DFT results

anti-rutile dititanium nitride; SevenNet-0 (machine-learned potential); ΔEf: -1.40 eV atom⁻¹; vs measured: formation enthalpy -397.4 kJ/mol (handbook value quoted as experimental)
CoNi4Al3Si2 [Amm2]; SCAN (remark: doubtful: it includes the strain energy of another functional's geometry); ΔEf: -0.64 eV atom⁻¹